Simulation summary

[DFT-r2SCAN] Ti2TaNbCu8 in C2/m: density of states within about 0.4 eV of the Fermi level = 0.423 states/eV per atom, highest zone-centre vibration of the computed cell = 307.7 cm⁻¹, energy of mixing from TiNbCu4 and TiTaCu4 in the Immm structure = 0.174 meV/atom
[DFT-r2SCAN] AuZnIn in F-43m: lowest optical phonon at the zone centre (negative if imaginary) = 114.1 cm⁻¹, electrons' mean free path at 300 K = 12.56 nm
[DFT-r2SCAN] Na3O4F in I4/mmm (remark: without LO-TO splitting): top optical phonon = 1209 cm-1
[mTASK] ScTeH in P-6m2, no. 187: hole mass (harmonic mean over directions) = 0.196 m_e
[HLE16] LiCu2VSeS3 in Cm, no. 8 (remark: doubtful): hole mass (harmonic mean over directions) = 1.097 m_e
[MACE-MPA-0 (machine-learned potential)] Ti3Cu4Ga2 in P-62m, no. 189: elastic constant C44 = 70.50 GPa, Poisson's ratio (Hill average) = 0.321, longitudinal speed of sound in a polycrystal = 5.433 km/s, transverse speed of sound in a polycrystal = 2.791 km/s, elastic Debye temperature = 381.1 K
[DFT-PBEsol] GdAlO3 in R-3c, no. 167: volume = 10.2 Å³/atom; vs lab value: GdAlO3 (Pnma): volume = 10.38 Å³/atom (295 K, diffraction)
[DFT-PBEsol] ScAgGa in P-6m2, no. 187: density of states within about 0.2 eV of the Fermi level = 0.718 states/eV per atom, mean Fermi velocity = 4.431 10⁵ m/s, shear modulus (Hill average) = 51.23 GPa, Young's modulus (Hill average) = 130.6 GPa, elastic constant C11 = 196.5 GPa, elastic constant C12 = 74.17 GPa
[DFT-r2SCAN] MgZn2S3 in P3m1, no. 156: volume = 20.5 Å³/atom
[WC] TlInS2-II in R-3m, no. 166: calculated band gap = 0.36 eV; vs lab value: TlInS2 (monoclinic layered, C2/c): band gap = 2.23 eV (300 K, optical measurements)
[DFT-HSE06] Sr2AuO2Br in R-3m: calculated band gap = 3.77 eV
[DFT-r2SCAN] bcc Li, -1.2% uniaxial strain along [001]: density of states within about 0.2 eV of the Fermi level = 0.438 states/eV per atom, mean Fermi velocity = 9.303 10⁵ m/s, Drude plasma energy (mean over directions) = 6.959 eV, Drude plasma energy (in the basal plane) = 6.951 eV, Drude plasma energy (along c) = 6.973 eV, resistivity times mean free path, ρλ (mean over directions) = 9.669 10⁻¹⁶ Ω m²; vs lab value: unstrained Li (Im-3m): plasma energy = 6.4 eV (by fitting optical data), plasma energy = 6.4 eV (Drude fit to optical data)
[optB86b-vdW] NiAs-type CrTe: net moment = 1.82 μB/atom; vs lab value: saturation moment per atom = 1.2 μB
[DFT-HSE06] TiZnBi in I4/mmm, no. 139: lowest optical phonon at the zone centre (negative if imaginary) = 67.39 cm⁻¹
[DFT-PBEsol] spinel Mg2GeO4: volume = 10.1 Å³/atom; vs lab value: volume = 10.01 Å³/atom (diffraction)
[r2SCAN+SOC] LaFeF6 in Fm-3m, no. 225, -1.6% biaxial strain in the (110) plane: largest spin moment on one atom = 4.297 μB, largest orbital moment on one atom, in size = 0.008 μB
[LAK] ordered VSi0.5Ge0.5 in P21, no. 4: calculated band gap = 0.00 eV
[vdW-DF3-opt1] Sr3Sc2O6 in I4/mmm, no. 139, -1.2% biaxial strain in the (001) plane: energy relative to the unstrained cell = 3.464 meV/atom, mean in-plane stress, positive in tension = -2.996 GPa
[BLYP] Zr2InZn in P4/mmm, no. 123: density of states within about 0.2 eV of the Fermi level = 0.982 states/eV per atom, mean Fermi velocity = 2.586 10⁵ m/s
[DFT (LDA)] Y2C3N6 in C2/m, no. 12: volume = 12.0 Å³/atom
[DFT-PBEsol] Ba3As2 in P-3m1, no. 164 (remark: without LO-TO splitting): top optical phonon = 134 cm-1
[HSEsol] SrPdZn2In in Imm2, no. 44: calculated band gap = 0.00 eV
[DFT-HSE06] In3Al3As3N2Sb in Cm: density of states within about 0.4 eV of the Fermi level = 0.038 states/eV per atom
[HISS] Fr6H2BrCl3 in Cm, no. 8: calculated band gap = 3.97 eV
[DFT-HSE06] Ga3NP2 in I-4m2, no. 119: calculated smallest direct gap = 1.106 eV
[DFT-r2SCAN] YAgTe2 in Pmm2, no. 25 (remark: doubtful: the gap is so narrow that the bands may be crossed or inverted): calculated smallest direct gap = 0.839 eV
[HSE06+D3(BJ)] ordered Hf0.5Ti0.5Se2 in P2/m, no. 10: calculated band gap = 0.20 eV
[SCAN] L12 ZrRh3 in Pm-3m, no. 221, +1.2% biaxial strain in the (111) plane: density of states within about 0.2 eV of the Fermi level = 0.821 states/eV per atom, mean Fermi velocity = 4.574 10⁵ m/s, energy relative to the unstrained cell = 6.461 meV/atom, mean in-plane stress, positive in tension = 5.683 GPa
[DFT-PBEsol] GeHf3C3Sn in Amm2, no. 38: energy of formation = 0.29 eV/atom
[DFT-PBEsol] rocksaline MgMoN2, -2% uniaxial strain along [0001]: lowest optical phonon at the zone centre (negative if imaginary) = 129.3 cm⁻¹, mean lattice thermal conductivity at 300 K = 59.86 W/(m K), lattice thermal conductivity across the c axis at 300 K = 72.54 W/(m K), lattice thermal conductivity along the c axis at 300 K = 34.50 W/(m K), mean lattice thermal conductivity at 300 K with a single isotope of each element = 75.14 W/(m K)
[DFT-r2SCAN] Fr2AsCl5 in I4mm, +1.5% biaxial strain in the (001) plane, other dimensions held: energy relative to the unstrained cell = 1.085 meV/atom, mean in-plane stress, positive in tension = 0.306 GPa
[PBEsol+D3(BJ)] ordered ZnS0.4Te0.6 in I-4m2, no. 119: mean electron mass = 0.11 m_e